Computed values

formula & space group & case & measured & method & remark & result \\
\hline
alpha-SnO & - & biaxially strained by +1.5% in the (001) plane & - & GGA-PBE & doubtful: it includes the strain energy of another functional's geometry & energy relative to the unstrained cell -1.157 meV/atom \\
Pb$_2$TiNbO$_6$ (lead titanium niobium oxide) & P4/mmm, #123 & cell parameters taken from Pb$_2$TiVO$_6$ & - & r²SCAN & - & density of states within about 0.2 eV of the Fermi level 0.196 states/eV per atom \\
PbSi3C4 & P3m1 & +1.5% uniaxial strain along [11-20] & - & GGA-PBE & - & volume 12.5 Å³ per atom \\
Co$_3$NiCu$_3$Hg intermetallic & P$\bar{6}$m2, #187 & - & - & GGA-PBEsol & - & theoretical band gap 0.00 eV \\
Pb$_3$HfF$_{10}$ (lead hafnium fluoride) & Pmmm, #47 & - & - & LDA & - & theoretical band gap 3.00 eV \\
Co3Fe & Pm-3m & - & - & rev-vdW-DF2 & - & volume 10.8 Å³ per atom \\
Ru3NiSi8 & Cmmm & - & - & PET-OMat-S (machine-learned potential) & - & shear modulus (Hill average) 46.43 GPa; Young's modulus (Hill average) 127.1 GPa; Poisson's ratio (Hill average) 0.369; longitudinal speed of sound in a polycrystal 6.395 km/s; transverse speed of sound in a polycrystal 2.914 km/s; elastic Debye temperature 397.9 K \\
BaSrTi$_2$O$_6$ (barium strontium titanium oxide) & P4/mmm, #123 & P = 3 GPa & - & SevenNet-l3i5 (machine-learned potential) & - & volume 12.5 Å³ per atom \\
SnBeS2 & P4mm & - & - & rev-vdW-DF2 & - & formation energy -0.37 eV per atom \\
Mo$_2$C (molybdenum carbide) & Fd$\bar{3}$m, #227 & - & Mo2C (cph metal sublattice): formation enthalpy -46 kJ/mol (298 K) & SevenNet-0 (machine-learned potential) & - & formation energy -0.17 eV per atom \\
Rb$_2$PtC$_2$ (rubidium platinum carbide) & P$\bar{3}$m1, #164 & - & - & r²SCAN & - & theoretical band gap 1.22 eV \\
Al$_3$P$_2$As & P3m1, #156 & under uniaxial strain of +1% in the [0001] direction & - & GGA-PBEsol & - & lattice constant a 3.909 Å; lattice constant c 9.691 Å; density 2.820 g/cm³; mean distance to the nearest neighbour 2.391 Å; shortest distance from P to its first shell of neighbours 2.381 Å; longest distance from P to its first shell of neighbours 2.389 Å \\
SiTi & Fm$\bar{3}$m, #225 & biaxially strained by -1.5% in the (001) plane & - & GGA-PBE & without LO-TO splitting & highest zone-center phonon frequency 421 cm⁻¹ \\
Li2TaNbO6 & P4/m & - & - & GGA-PBEsol & - & formation energy -2.64 eV per atom \\
GeNbCSn & P3m1, #156 & - & - & r²SCAN & - & theoretical band gap 0.00 eV \\
PbI2 & - & sheet & - & PET-OMat-S (machine-learned potential) & - & formation energy -0.81 eV per atom \\
InGa$_2$AlO$_6$ (indium gallium aluminum oxide) & R3, #146 & - & - & GGA-PBEsol & - & static dielectric constant 14.0 \\
rock-salt ScP & Fm-3m & - & - & GGA-PBEsol & without LO-TO splitting & highest zone-center phonon frequency 323 cm⁻¹ \\
3R-WS$_2$ & - & ε = +2% along [0001], all other strain components zero & WS2 (single layer, P63/mmc): hole mass 0.4 m_e (monolayer, film, 110 K, ARPES) & LDA & - & hole mass (harmonic mean over directions) 0.693 m_e; energy relative to the unstrained cell 0.811 meV/atom; uniaxial stress, positive in tension 0.710 GPa \\
Sc$_3$Al$_2$N$_5$ (scandium aluminum nitride) & R$\bar{3}$m, #166 & biaxially strained by +0.8% in the (0001) plane & - & GGA-PBE & - & lattice constant a 3.111 Å; lattice constant c 37.38 Å; density 4.116 g/cm³; mean distance to the nearest neighbour 2.166 Å; shortest distance from Al to its first shell of neighbours 2.123 Å; longest distance from Al to its first shell of neighbours 2.125 Å \\
Ti3HfCP3 & R3m & -4.5% uniaxial strain along [0001] & - & GGA-PBE & - & lattice constant a 3.476 Å; lattice constant c 33.26 Å; density 6.113 g/cm³; mean distance to the nearest neighbour 2.400 Å; shortest distance from P to its first shell of neighbours 2.443 Å; longest distance from P to its first shell of neighbours 2.558 Å \\
LaYTa2O8 & C2 & -0.8% biaxial strain in the (100) plane & - & SevenNet-l3i5 (machine-learned potential) & - & energy relative to the unstrained cell 1.246 meV/atom; mean in-plane stress, positive in tension -1.900 GPa \\
CaGe$_2$SiS$_5$ & Cm, #8 & - & - & HSE06@PBE & - & theoretical smallest direct gap 1.793 eV \\
RbBa2PCl2 & P-6m2 & - & - & GGA-PBE & - & volume 36.6 Å³ per atom \\
Sr2HfRuO6 & I4/m & +0.8% uniaxial strain along [100] & - & GGA-PBEsol & - & net magnetic moment 0.20 μB per atom \\
LaPO$_4$ & Cmcm, #63 & - & - & GGA-PBE & - & hole mass (harmonic mean over directions) 1.931 m_e \\
BiAlO$_3$ (bismuth aluminum oxide) & C2/m, #12 & - & - & SevenNet-0 (machine-learned potential) & - & formation energy -1.97 eV per atom \\
YAlO3 & R32 & +2% biaxial strain in the (0001) plane & - & GGA-PBEsol & - & energy relative to the unstrained cell 9.360 meV/atom; mean in-plane stress, positive in tension 6.688 GPa \\
SbMnO$_3$ & P6$_3$/mmc, #194 & - & - & GGA-PBEsol & - & density 5.860 g/cm³; mean distance to the nearest neighbour 1.992 Å; lattice constant a 3.561 Å; mean distance from the Sb site to its 6 nearest neighbours 2.300 Å \\
fluorite-type CoSi$_2$ & Fm$\bar{3}$m, #225 & under biaxial strain of -3% in the (001) plane, other dimensions fixed & - & vdW-DF & - & density of states within about 0.2 eV of the Fermi level 0.352 states/eV per atom; mean Fermi velocity 7.312 10⁵ m/s; energy relative to the unstrained cell 25.85 meV/atom; mean in-plane stress, positive in tension -11.35 GPa \\
Sb & Pm$\bar{3}$m, #221 & - & - & r²SCAN & doubtful & density of states within about 0.4 eV of the Fermi level 0.537 states/eV per atom \\
CuZn$_2$O$_3$ (copper zinc oxide) & C2, #5 & - & - & GGA-PBEsol & - & mean distance from the Cu site to its 4 nearest neighbours 1.959 Å \\